Simulation summary

In experiments on CsIO3 (R3m), the band gap is 4.2 eV (powder). DD-r2SCANH with spin-orbit coupling predicts that cesium iodate (CsIO3) (R3m) has a computed energy gap of 5.52 eV.
r2SCAN+rVV10 gives Ba2AuP (I41/amd) a volume per atom of 35.9 Å3/atom.
DFT-HSE06 predicts that TaZrONS2 (P2_1) has a computed min. direct gap of 3.24 eV and a bandgap calculated with spin–orbit coupling (SOC) of 2.70 eV.
DFT-r2SCAN gives Ru6Ti6AsP5 (Imm2) a magnetization M of 0.00 μ_B/atom.
DFT-PBEsol gives Mg7ScN2 (P-3m1) a volume per atom of 18.0 Å3/atom.
DFT-HSE06 gives cadmium pyroborate (Cd2B2O5) (P-1) an E_form of -1.94 eV per atom.
DFT-r2SCAN predicts that WZr6N8 (Fm-3m) (remark: the magnetic order is undecided) has a maximum local magnetic moment of 0.18 μ_B, a saturation magnetization of 0.03 T, an abs((N_↑ − N_↓)/(N_↑ + N_↓)) at EF of 12 % and a FM stabilisation energy against the most favourable competing order of -1.9 meV per magnetic atom.
Boltzmann equation in the hybrid HSE06 gives potassium cuprate(III) (KCuO2) (Cmcm) (temperature: 300) an average κL at room temperature (HSE06, BTE) of 6.53 W/m·K, a smallest eigenvalue of the HSE06 κl tensor at room temperature of 1.80 W/m·K, a ratio of the largest to the smallest principal lattice thermal conductivity at room temperature calculated with the HSE06 hybrid functional of 8.3, a mean relative phonon linewidth at room temperature (HSE06) of 2.7 % and a relative coherence contribution to the lattice thermal conductivity at room temperature (BTE, HSE06) of 4.77 %.